First-principles data

Q: What does DFT (PBE) give for potassium chromate (K₂CrO₄) (No. 62)?
A: The electronic permittivity is 2.68.

Q: What does DFT (PBE) give for lanthanum phosphate (LaPO₄) (No. 14)?
A: The electronic permittivity is 3.55.

Q: What does revPBE+D3 give for perovskite barium zirconium sulfide (No. 62)?
A: The electronic permittivity is 9.51.

Task: estimate the r2SCAN+rVV10 with independent particles and HSE06's gap result for rock-salt NaBr (Fm-3m) (on the r2SCAN+rVV10 structure).
Answer: electronic permittivity 2.86
Experimentally, it has an electronic permittivity of 2.59.

Q: What does DFT (PBEsol) give for β-magnesium silicide (on the r2SCAN structure) (remark: on the structure from r²SCAN)?
A: The electronic permittivity is 15.6.
Measurements on it find an electronic permittivity of 13.3 (300 K, quoted from Madelung's handbook).

Task: estimate the DFT (r2SCAN) result for rocksalt rubidium fluoride (No. 225).
Answer: electronic permittivity 2.04
In the lab, it shows an electronic permittivity of 1.93 (NaCl structure, 290 K).

Q: What does B3LYP give for rhombohedral praseodymium aluminate?
A: The electronic permittivity is 4.05.

Q: What does r2SCAN0 give for rock-salt LiBr (Fm-3m)?
A: The electronic permittivity is 3.13.
In the lab, LiBr (Fm-3m) shows an electronic permittivity of 3.17.